| Crystal | Symmetry | Case | Method | Remark | Result | measured |
|---|---|---|---|---|---|---|
| SrZn3(100) surface | Pmmn | d_slab = 6.4 Å | HISS | - | work function Φ 2.06 eV | - |
| AgCu6 | R-3 | neutral Cu vacancy, 28-atom cell | PBEsol | - | density of states within about 0.4 eV of the Fermi energy 0.311 states/eV per atom | - |
| La2BiO2 | I4/mmm | F substituting for O, 1 in 10 | r²SCAN+D3(BJ) | - | density of states within about 0.4 eV of the Fermi energy 0.172 states/eV per atom | - |
| Al2Ga3InN6 | P31m | carbon substitutional on nitrogen (CN) (next to 1 Al and 3 Ga), on 1 of 18 sublattice sites | LDA | doubtful: it includes the strain energy of another functional's geometry | ΔE_sub 4.52 eV | - |
| C4Hf2Ti3 | C2/m | - | PBEsol | - | density of states within about 0.4 eV of the Fermi energy 0.270 states/eV per atom | - |
| CuRh3Ti2(10-10) surface | P-3m1 | d_slab = 3.7 Å | PBEsol | - | E_surf 2.52 J/m2 | - |
| B3Ir | P-6m2 | - | r²SCAN+D3(BJ)+SOC | - | formation energy from the elements 0.00 eV/atom | - |
| Bi2CaO6(11-20) surface | P-31m | d_slab = 5.5 Å | r2SCAN | - | E_surf 1.11 J/m2 | - |
| Mo2N3Ti2(100) surface | I4/mmm | d_slab = 4.2 Å | HSE06 | doubtful: it includes the strain energy of another functional's geometry | E_surf 1.76 J/m2 | - |
| CaTa2O6 | C2/m | neutral Ta-on-Ca antisite, 36-atom cell, from the pure elements | r²SCAN+D3(BJ) | - | formation energy E_f 6.13 eV | - |
| rubidium bisulfide | R3m | neutral sulfur self-interstitial (S_i), 36-atom supercell, elemental reference states | PBEsol | - | formation energy E_f 0.45 eV | - |
| ZnTe | P42/mnm | (100) surface, 18.5 Å film | LDA | - | computed energy band gap 1.35 eV | bulk ZnTe (F-43m): band gap 2.26 eV |
| Mg6AuBi2 | P-62m | neutral Mg-on-Bi antisite, 27-atom cell, from the pure elements | SCAN | doubtful: it includes the strain energy of another functional's geometry | formation energy E_f 1.61 eV | - |
| Zr6Ga2Al | - | (10-10) film, about 13 Å thick (on the ordered crystal's own axes), with In for the outermost Ga | HSE06 | - | work function Φ 3.94 eV | - |
| RbNbI2Cl4 | P-1 | - | PBEsol | doubtful | average electron effective mass 1.60 m_0 | - |
| MnCr2TaO8 | Cmmm | (010) surface, 9.6 Å film | PET-OMat-S (machine-learned potential) | not the ground state | E_surf 0.70 J/m2 | - |
| CoFe4Ga2 | R-3m | osmium substitutional on iron (OsFe) (next to 3 Co, 7 Fe and 4 Ga), on 1 of 16 sublattice sites | SevenNet-0 (machine-learned potential) | - | ΔE_sub 0.41 eV | - |
| Ca3Mg4 | I4/mmm | (001) surface, 14.7 Å film | PET-MAD-S 1.6 (machine-learned potential) | - | E_surf 0.51 J/m2 | - |
| germanium(II) telluride | - | freestanding sheet | HSE06 | - | computed widest band gap in the vicinity of the Fermi level 0.863 eV; computed gap between the highest occupied and lowest unoccupied levels 0.863 eV | - |
| AuCuZn2 | Pmmn | cobalt substitutional on copper (CoCu), on 1 of 8 sublattice sites | vdW-DF-C09 | - | density of states within about 0.4 eV of the Fermi energy 0.312 states/eV per atom; degree of spin polarisation around EF -9.96 %; total spin magnetic moment of the cell 0.989 Bohr magnetons; maximum local spin moment 0.958 Bohr magnetons | - |
| Ag2BaS3SeSn | P1 | chlorine substitutional on selenium (ClSe), on 1 of 4 sublattice sites | r2SCAN | - | ΔE_sub 0.23 eV | - |
| ordered Cs0.5Rb0.5CaBi | P4mm | - | HSE06 | - | cell parameter a 5.496 Å; lattice parameter c 8.860 Å; calculated density 4.445 g/cm³; average nearest-neighbor distance ⟨dNN⟩ 3.471 Å; average distance from Rb to its 14 nearest neighbors 4.333 Å | - |
| CaMn3V4O12 | Im-3 | Fe substituting for V, 1 in 8 | HSE06 | doubtful: the run may have ended in a false, metastable or unconverged electronic or spin state | density of states within about 0.4 eV of the Fermi energy 0.090 states/eV per atom; degree of spin polarisation around EF 99.89 % | - |
| KBH4 | P42/nmc | (100) surface, 11.6 Å film | PBEsol+D3(BJ) | doubtful: it includes the strain energy of another functional's geometry | E_surf 0.37 J/m2 | - |